Simulation summary

Li3Sc(BO3)2 (P-1, #2) by GGA-PBEsol -> volume 9 Å³/atom; vs experimental value: Li3Sc(BO3)2 (P21/c): volume 9.69 Å³/atom (293 K, diffraction)
Zr5Sn2C3 (R-3m, #166) by r2SCAN+rVV10 -> volume 17 Å³/atom
Ca2Au2Bi (Cmmm, #65) by r²SCAN -> volume 25 Å³/atom
HfRe2Si (Fm-3m, #225) by r²SCAN -> volume 15 Å³/atom
PbPtI6 (P312) by optB86b-vdW -> volume 41 Å³/atom
V2Ni2Al (I4/mmm, #139) by GGA-PBE -> volume 13 Å³/atom
Ba3O2Te (I4/mmm, #139) by r²SCAN -> volume 29 Å³/atom
Ba3Pd2 (R-3m, #166) by r²SCAN -> volume 42 Å³/atom
MgGa2Ge2O8 (P-3, #147) by r²SCAN -> volume 13 Å³/atom
In2Te2BrCl (Pm) by optB86b-vdW -> volume 34 Å³/atom
Mg4BeSi10O25 (Cc, #9) by r²SCAN -> volume 13 Å³/atom
La2ThIn (P4/mmm, #123) by GGA-PBEsol -> volume 30 Å³/atom